r2SCAN run on CoAgAl3 (space group P3m1) finished: atomic volume = 15.2 Å3/atom
LDA run on cubic YAg2Sn (space group Fm-3m, #225) finished: atomic volume = 19.9 Å3/atom
r2SCAN run on TaGe3 (space group I4/mmm) finished: atomic volume = 17.1 Å3/atom
r2SCAN run on trigonal ordered Ge0.25Si0.75 (space group P3m1, #156), -0.8% biaxial strain in the (0001) plane finished: atomic volume = 20.4 Å3/atom
PBEsol run on alpha-Sn (space group Fd-3m) finished: atomic volume = 35.0 Å3/atom; vs measured: volume 34.19 Å³/atom (diffraction)
PBE run on fluorite-type VH2 finished: atomic volume = 6.3 Å3/atom; vs measured: volume 6.49 Å³/atom (diffraction)
LDA run on half-Heusler LiZnP finished: atomic volume = 14.7 Å3/atom; vs measured: volume 16.08 Å³/atom (diffraction)
PET-OMat-S (machine-learned potential) run on cubic ordered In0.25Al0.75Sb (space group P-43m, #215) finished: atomic volume = 31.7 Å3/atom
PBEsol run on hexagonal LaLiSi (space group P63/mmc, #194) finished: atomic volume = 22.4 Å3/atom
PET-MAD-S 1.6 (machine-learned potential) run on hexagonal Zr2RuB (space group P63/mmc, #194) finished: atomic volume = 16.6 Å3/atom
PBEsol run on CaPb3 (space group Pm-3m) finished: atomic volume = 28.8 Å3/atom; vs measured: volume 29.25 Å³/atom (diffraction)
PET-OMat-S (machine-learned potential) run on Rb (space group Im-3m) finished: atomic volume = 90.2 Å3/atom; vs measured: volume 88.70 Å³/atom (90 K, diffraction)
GFN1-xTB (tight binding) run on tetragonal ordered In0.75Al0.25P (space group P-4m2, #115) finished: atomic volume = 25.1 Å3/atom
PET-OMAD-S (machine-learned potential) run on L12 ScAl3 (space group Pm-3m) finished: atomic volume = 16.9 Å3/atom
PBEsol run on hexagonal YSi2 finished: atomic volume = 18.6 Å3/atom; vs measured: volume 17.71 Å³/atom (diffraction)
PET-OMAD-S (machine-learned potential) run on tetragonal HfZrSi2O8 (space group I-4m2, #119) finished: atomic volume = 10.8 Å3/atom